Simulation summary

r2SCAN gives Pb5SnS3Te3 [P3m1, #156] (uniaxially strained by +2.4% along [0001], zero transverse strain) a calculated electronic band gap of 0.7 eV.
LDA predicts that Cs2HfF4Br2 [C2/m] (+3% biaxial strain in the (001) plane) has a calculated electronic band gap of 4.6 eV.
PBEsol predicts that CoCu2Sb8 [P-1, #2] has a calculated electronic band gap of 0.0 eV.
Experimentally, unstrained Au3Cu (ordered L1_2, Pm-3m) has a band gap of 0 eV (metallic, no gap). HSE06 predicts that Au3Cu [Pmmn, #59] (+1.6% biaxial strain in (001), no Poisson relaxation) has a calculated electronic band gap of 0.0 eV.
HSE06 predicts that SrAg2S2 [I41/amd, #141] (uniaxial [100] strain of +0.75%) has a calculated electronic band gap of 3.1 eV.
LDA (VWN) predicts that Ru9Ni [P-6m2, #187] ((0001) biaxial strain, ε = -3.6%) has a calculated electronic band gap of 0.0 eV.
PBEsol gives Ag4SiGeS6 [P1] a calculated electronic band gap of 0.7 eV.
Experimentally, Ag (Fm-3m) has a band gap of 0 eV (a metal, no gap). SCC-DFTB (tight binding) gives face-centered cubic Ag a calculated electronic band gap of 0.0 eV.
HSE06@PBE predicts that BaPbSn2O6 [Pmm2, #25] has a calculated electronic band gap of 2.6 eV.
HSE06 predicts that NaAlTiSe4 [I-4, #82] has a calculated electronic band gap of 2.5 eV.
HSE06 predicts that VNiSi3 [P2/m] (on the lattice of HfNiSi3) has a calculated electronic band gap of 0.0 eV.
PBEsol predicts that Nb3MoAs6 [Cm, #8] (at 6 GPa) has a calculated electronic band gap of 0.0 eV.
EV93 gives Cu2ZnSnS4 [C2, #5] a calculated electronic band gap of 0.5 eV.
r2SCAN predicts that TiNbN [P4/nmm, #129] has a calculated electronic band gap of 0.0 eV.
HSE06 gives ordered CdSe0.5Te0.5 [P4/nmm, #129] (uniaxial [100] strain of +3%) a calculated electronic band gap of 0.0 eV.
rVV10 predicts that C4H3BrN2 [P21/c, #14] (at 2 GPa) has a calculated electronic band gap of 2.8 eV.
LDA gives ordered In0.625Al0.375As0.625Sb0.375 [R3m, #160] (keeping the In5Ga3As5Sb3 lattice) a calculated electronic band gap of 0.0 eV.
PBEsol predicts that Nb10Pb7 [P-31m, #162] (-2.4% biaxial strain in (0001), no Poisson relaxation) has a calculated electronic band gap of 0.0 eV.
PBEsol predicts that Zr5Cu3 [P4/mmm] (+1% biaxial strain in the (001) plane) has a calculated electronic band gap of 0.0 eV.
HSE06 gives GaInAl2N4 [C2/m] (-1.5% uniaxial strain along [001]) a calculated electronic band gap of 3.5 eV.
RS-DDH predicts that C4H10N4O2 [P-1, #2] (at 4 GPa) has a calculated electronic band gap of 8.2 eV.
HSE06 gives Cd5SnS5Se [Pm, #6] a calculated electronic band gap of 0.0 eV.
HSE06 predicts that Co5Al6 [Immm, #71] (uniaxial [100] strain of +1.6%) has a calculated electronic band gap of 0.0 eV.
DD-r2SCANH gives ZnNi2Br6 [P-31m] a calculated electronic band gap of 3.9 eV.